Simulation summary

Q: What does HISS give for Zr2ZnAl3 in R-3m?
A: The volume is 17.2 Å³/atom.

Task: estimate the PET-OMat-S (machine-learned potential) result for orthorhombic Sc$_{2}$ZrN$_{2}$ in Immm, orthorhombic.
Answer: volume 14.3 Å³/atom

Task: estimate the PET-OMAD-S+D3(BJ) (machine-learned potential) result for BeCdSe2 in Cm (at 0.5 GPa).
Answer: volume 20.9 Å³/atom

Q: What does hybrid DFT (HSE06) give for trigonal Ta$_{2}$ZrCN$_{2}$ in P3m1, trigonal?
A: The volume is 11.2 Å³/atom.

Q: What does DFT (r2SCAN) give for tetragonal KGaSe$_{2}$ in I$\bar{4}$2d, tetragonal?
A: The volume is 28.9 Å³/atom.

Task: estimate the DFT (PBEsol) result for orthorhombic HfO$_{2}$ (hafnium(IV) oxide) in Pca2$_{1}$, orthorhombic.
Answer: volume 11.0 Å³/atom
Measurements on HfO2 (P21/c) find a volume of 11.53 Å³/atom (diffraction).

Q: What does rVV10 give for monoclinic Sn$_{3}$S$_{2}$Se$_{4}$ in Cm, monoclinic ((001) in-plane biaxial strain of +1%)?
A: The volume is 26.2 Å³/atom.

Task: estimate the WC result for Ti2ZnN in Cmcm.
Answer: volume 12.4 Å³/atom

Task: estimate the DFT-LDA result for monoclinic TlNaTeBr$_{4}$Cl$_{2}$ in C2, monoclinic (remark: doubtful: it relaxed to a cell whose proportions differ from the given one's by over 8%).
Answer: volume 31.3 Å³/atom

Task: estimate the MACE-MPA-0 (machine-learned potential) result for Ba3Ta2O8 in R-3m.
Answer: volume 18.4 Å³/atom

Task: estimate the PET-OMat-S (machine-learned potential) result for trigonal BaLaPd$_{2}$As$_{2}$ in P$\bar{3}$m1, trigonal.
Answer: volume 24.8 Å³/atom

Q: What does PET-MAD-S 1.6 (machine-learned potential) give for Li2HfN2 in P-3m1?
A: The volume is 9.9 Å³/atom.

Q: What does hybrid DFT (HSE06) give for L21 ZrNi$_{2}$Al?
A: The volume is 14.0 Å³/atom.

Q: What does DFT (r2SCAN) give for monoclinic Rb$_{2}$Li$_{2}$GeO$_{4}$ in C2/m, monoclinic?
A: The volume is 12.4 Å³/atom.

Task: estimate the PET-OMAD-S (machine-learned potential) result for tetragonal Nb$_{4}$Ru$_{3}$Al in P4/mmm, tetragonal.
Answer: volume 15.8 Å³/atom

Q: What does r²SCAN+D3(BJ)-ATM give for tetragonal Ba$_{3}$Sc$_{2}$Cu$_{2}$O$_{5}$S$_{2}$ in I4/mmm, tetragonal?
A: The volume is 16.5 Å³/atom.